DFT results

## Ni3PdSi4 (Pm), -2.4% axial strain in the [010] direction
DFT (PBEsol) results
electronic DOS in a window of about ±0.2 eV centered on the Fermi energy: 0.302 states/eV per atom
E(ε) − E(0): 1.290 meV per atom
uniaxial stress (tension positive): -0.766 GPa

## Ba2RuTaO6 (Fm-3m)
WC results
electronic DOS in a window of about ±0.2 eV centered on the Fermi energy: 0.364 states/eV per atom
spin polarization near the Fermi level: -81.99 %
largest atomic spin magnetic moment: 0.689 μB

## WC-type MoN (P-6m2)
DFT (PBE) results
electronic DOS in a window of about ±0.2 eV centered on the Fermi energy: 0.558 states/eV per atom
average electron speed at the Fermi level: 6.156 10⁵ m/s
arithmetic mean of the Voigt and Reuss shear moduli: 166.8 GPa
VRH Young's modulus: 431.4 GPa
second-order elastic constant C11: 600.4 GPa
second-order elastic constant C12: 178.1 GPa
measured: MoN (P63mc): shear modulus = 190 GPa (ultrasonic sound velocities)

## In4P2NSb (R3m)
DFT (PBEsol) results
electronic DOS in a window of about ±0.2 eV centered on the Fermi energy: 0.128 states/eV per atom

## Ag3Bi (Pm-3m)
LAK results
electronic DOS in a window of about ±0.2 eV centered on the Fermi energy: 0.323 states/eV per atom

## LaAuIn (P-62m)
DFT (PBEsol) results
electronic DOS in a window of about ±0.2 eV centered on the Fermi energy: 0.500 states/eV per atom

## Pt2Si (I4/mmm), +1.5% axial strain in the [001] direction
DFT-LDA results
electronic DOS in a window of about ±0.2 eV centered on the Fermi energy: 0.237 states/eV per atom
average electron speed at the Fermi level: 11.11 10⁵ m/s
E(ε) − E(0): 1.778 meV per atom
uniaxial stress (tension positive): 2.705 GPa

## 1T-WS2 (P-3m1)
r2SCAN meta-GGA results
electronic DOS in a window of about ±0.2 eV centered on the Fermi energy: 0.376 states/eV per atom
average electron speed at the Fermi level: 4.547 10⁵ m/s

## Ag3Cu3Sn2 (Pm)
DFT-LDA results
electronic DOS in a window of about ±0.2 eV centered on the Fermi energy: 0.290 states/eV per atom

## Na6ZnCd2 (C2/m)
DFT (PBE) results
electronic DOS in a window of about ±0.2 eV centered on the Fermi energy: 0.480 states/eV per atom
arithmetic mean of the Voigt and Reuss shear moduli: 6.40 GPa
VRH Young's modulus: 17.02 GPa
Poisson's ratio (Voigt–Reuss–Hill average): 0.330
polycrystalline longitudinal sound velocity: 3.032 km/s
aggregate shear-wave velocity VS: 1.527 km/s

## Ti (Im-3m)
DFT (PBEsol) results
electronic DOS in a window of about ±0.2 eV centered on the Fermi energy: 2.133 states/eV per atom
average electron speed at the Fermi level: 3.119 10⁵ m/s
second-order elastic constant C11: 103.4 GPa
second-order elastic constant C12: 120.1 GPa
second-order elastic constant C44: 38.83 GPa

## RuNi (P-3m1)
DFT (PBEsol) results
electronic DOS in a window of about ±0.2 eV centered on the Fermi energy: 1.430 states/eV per atom
average electron speed at the Fermi level: 2.781 10⁵ m/s
Drude ħω_p (rms average over x, y and z): 6.018 eV
in-plane Drude plasma frequency: 6.008 eV
unscreened plasma frequency along c: 6.037 eV
direction-averaged ρλ: 5.459 10⁻¹⁶ Ω m²

## SnGe3 (P-4m2)
r2SCAN meta-GGA results
electronic DOS in a window of about ±0.2 eV centered on the Fermi energy: 0.027 states/eV per atom

## TiBiAl2O6 (R3), keeping the TiBiFe2O6 lattice
DFT (PBEsol) results
electronic DOS in a window of about ±0.2 eV centered on the Fermi energy: 0.561 states/eV per atom
spin polarization near the Fermi level: 99.96 %
largest atomic spin magnetic moment: 0.819 μB

## PtAl4 (Ccce)
DFT (PBE) results
electronic DOS in a window of about ±0.2 eV centered on the Fermi energy: 0.380 states/eV per atom

## Ti2Nb2MoN5 (Cm), (001) plane strained biaxially by +3.6%
DFT (PBEsol) results
electronic DOS in a window of about ±0.2 eV centered on the Fermi energy: 0.502 states/eV per atom
E(ε) − E(0): 43.07 meV per atom
mean biaxial stress (tension positive): 18.29 GPa